Calculations on HfZrS3Se [P3m1] (+3.6% biaxial strain in the (0001) plane, other dimensions held) with HSE06@PBE yield a theoretical lowest direct band-gap energy E<sub>dir</sub> of 2.405 eV. Calculations on Na<sub>6</sub>S<sub>5</sub>O [P3, #143] with DFT (r2SCAN) yield a theoretical lowest direct band-gap energy E<sub>dir</sub> of 1.627 eV. Measurements on unstrained OsSbS (P21/c) find a band gap of 1.2 eV (powder, 300 K, handbook value). Calculations on OsSbS [P2<sub>1</sub>/c, #14] (+3% uniaxial strain along [100]) with revTPSS yield a theoretical lowest direct band-gap energy E<sub>dir</sub> of 1.237 eV. Calculations on Sn2GeSiO8 [Cmmm] (+1.5% uniaxial strain along [010]) with DFT (LDA) yield a theoretical lowest direct band-gap energy E<sub>dir</sub> of 1.068 eV. When unstrained AlAs (zincblende, F-43m) is measured, the smallest direct gap is 3.03 eV (300 K, excitonic gap, photoluminescence). With LDA (VWN), we obtain for B3 aluminum arsenide (+6.75% shear strain between [110] and [001]) a theoretical lowest direct band-gap energy E<sub>dir</sub> of 1.358 eV. With SCAN, we obtain for KYHf2O6 [Amm2] (on the lattice of KLaHf2O6) a theoretical lowest direct band-gap energy E<sub>dir</sub> of 4.885 eV. Experiment gives SnO2 (P42/mnm) a band gap of 3.5 eV (approximate). With HSE06@PBE, we obtain for tin dioxide (SnO<sub>2</sub>) [P3<sub>2</sub>21, #154] a theoretical lowest direct band-gap energy E<sub>dir</sub> of 3.429 eV. Experimentally, unstrained HfO2 (monoclinic, P21/c) has a smallest direct gap of 5.61 eV (powder, 300 K, diffuse reflectance). With DFT (PBEsol), we obtain for monoclinic hafnium oxide (+0.5% biaxial strain in the (010) plane) a theoretical lowest direct band-gap energy E<sub>dir</sub> of 4.121 eV. Calculations on SiGeC<sub>14</sub> [Imm2, #44] (+0.75% biaxial strain in the (100) plane) with HSE06@PBE yield a theoretical lowest direct band-gap energy E<sub>dir</sub> of 2.365 eV. Calculations on Ca<sub>2</sub>H<sub>3</sub>PO<sub>6</sub> [P-62m, #189] (+1.2% uniaxial strain along [0001]) with DFT (LDA) yield a theoretical lowest direct band-gap energy E<sub>dir</sub> of 1.225 eV. Calculations on TiHfPb<sub>2</sub>O<sub>6</sub> [P4mm, #99] (at 20 GPa) with hybrid DFT (HSE06) yield a theoretical lowest direct band-gap energy E<sub>dir</sub> of 2.978 eV. Calculations on AlIn<sub>3</sub>Sb<sub>2</sub>As<sub>2</sub> [C2, #5] (-1.6% biaxial strain in the (100) plane) with WC yield a theoretical lowest direct band-gap energy E<sub>dir</sub> of 0.145 eV. With rSCAN, we obtain for a two-dimensional crystal of gallium telluride (GaTe) (+1.5% uniaxial strain along a shortest lattice vector, other dimensions held) a theoretical lowest direct band-gap energy E<sub>dir</sub> of 2.256 eV. With DFT (r2SCAN), we obtain for NbTaAl<sub>2</sub>O<sub>8</sub> [Pnc2, #30] (+0.75% biaxial strain in the (100) plane) a theoretical lowest direct band-gap energy E<sub>dir</sub> of 3.501 eV. Measurements on BP (F-43m) find a smallest direct gap of 4.25 eV (film, photo- and electroreflectance). Calculations on wurtzite boron phosphide (+3% uniaxial strain along [11-20], other dimensions held) with GW (G0W0 from PBE) yield a theoretical lowest direct band-gap energy E<sub>dir</sub> of 3.209 eV. With HSE06@PBE, we obtain for Al<sub>5</sub>InN<sub>6</sub> [P3m1, #156] a theoretical lowest direct band-gap energy E<sub>dir</sub> of 2.521 eV.